Calculated properties

When vacancy-ordered double perovskite Cs2PtBr6 is calculated with HSE06, the electronic permittivity is 3.69, the refractive index is 1.92, the birefringence is 0.000, the reflectance below the gap is 0.099 and the electronic polarisability is 33.5 Å³ per formula unit. In experiments on it, the refractive index is 1.972 (powder, at 589 nm, grain immersion in white light).
We ran HSE06 on Cu2F5 [C2/c, no. 15] and found that its electronic permittivity is 6.06, its refractive index is 2.46, its birefringence is 1.624, its reflectance below the gap is 0.178 and its electronic polarisability is 11.6 Å³ per formula unit.
When AgBi2SbO6 [R3, no. 146] is calculated with r2SCAN, the electronic permittivity is 5.51, the ionic permittivity is 25.4, the refractive index is 2.35, the birefringence is 0.086, the reflectance below the gap is 0.162 and the electronic polarisability is 21.1 Å³ per formula unit.
When BaSeF [C2/m, no. 12] is calculated with r²SCAN and r²SCAN+rVV10, the electronic permittivity is 3.94, the ionic permittivity is 5.52, the refractive index is 1.99, the birefringence is 0.149, the reflectance below the gap is 0.109 and the electronic polarisability is 8.55 Å³ per formula unit.
We ran HSE06 on Ba2Zr3S8 [C2/m, no. 12] and found that its electronic permittivity is 5.55, its refractive index is 2.36, its birefringence is 0.275, its reflectance below the gap is 0.163 and its electronic polarisability is 51.2 Å³ per formula unit.
We ran HSE06 on CaTiGeO5 [C2/c, no. 15] and found that its electronic permittivity is 3.99, its refractive index is 2.00, its birefringence is 0.171, its reflectance below the gap is 0.111 and its electronic polarisability is 11.5 Å³ per formula unit.
When Zn4B6O12Se [I-43m, no. 217] is calculated with HSE06, the electronic permittivity is 3.23, the refractive index is 1.80, the birefringence is 0.000, the reflectance below the gap is 0.081 and the electronic polarisability is 23.0 Å³ per formula unit.
We ran r²SCAN and r²SCAN+rVV10 on Sn(BF4)F [Cc] and found that its electronic permittivity is 2.42, its ionic permittivity is 8.55, its refractive index is 1.56, its birefringence is 0.047, its reflectance below the gap is 0.047 and its electronic polarisability is 7.50 Å³ per formula unit.
When Yb4OCl6 [P63mc, no. 186] is calculated with r2SCAN, the electronic permittivity is 4.21, the ionic permittivity is 5.52, the refractive index is 2.05, the birefringence is 0.057, the reflectance below the gap is 0.119 and the electronic polarisability is 29.8 Å³ per formula unit.
We ran HSE06 on poitevinite (CuSO4·H2O) and found that its electronic permittivity is 2.75, its refractive index is 1.66, its birefringence is 0.089, its reflectance below the gap is 0.061 and its electronic polarisability is 7.80 Å³ per formula unit.
When two-layer pseudowollastonite (CaSiO3) [C2/c] is calculated with r2SCAN, the electronic permittivity is 2.72, the ionic permittivity is 6.43, the refractive index is 1.65, the birefringence is 0.040, the reflectance below the gap is 0.060 and the electronic polarisability is 5.73 Å³ per formula unit. When it is measured, the refractive index is 1.611 (pseudowollastonite, at 589 nm). When CaSiO3 (wollastonite, triclinic, P-1) is measured, the size of the birefringence is 0.014 (at 589 nm, natural mineral).
When perovskite CuSeO3 is calculated with r²SCAN and HSE06, the electronic permittivity is 4.26, the ionic permittivity is 5.60, the refractive index is 2.06, the birefringence is 0.168, the reflectance below the gap is 0.120 and the electronic polarisability is 7.32 Å³ per formula unit.
When Sr4GeN4 [C2/c, no. 15] is calculated with HSE06, the electronic permittivity is 5.31, the refractive index is 2.30, the birefringence is 0.060, the reflectance below the gap is 0.156 and the electronic polarisability is 23.0 Å³ per formula unit.
When sillimanite (Al2SiO5) is calculated with r2SCAN, the electronic permittivity is 2.74, the ionic permittivity is 4.24, the refractive index is 1.66, the birefringence is 0.018, the reflectance below the gap is 0.061 and the electronic polarisability is 7.28 Å³ per formula unit. In the lab, it shows a refractive index of 1.666 (sillimanite, at 589 nm, mean over optical directions) and a size of the birefringence of 0.021 (sillimanite, single crystal, at 589 nm, maximum birefringence).
When Tl3VSe4 [I-43m, no. 217] is calculated with HSE06, the electronic permittivity is 8.28, the refractive index is 2.88, the birefringence is 0.000, the reflectance below the gap is 0.234 and the electronic polarisability is 39.0 Å³ per formula unit.
When Na2UF6 [P-3, no. 147] is calculated with r²SCAN+U and HSE06, the electronic permittivity is 2.29, the ionic permittivity is 8.45, the refractive index is 1.51, the birefringence is 0.000, the reflectance below the gap is 0.042 and the electronic polarisability is 8.25 Å³ per formula unit.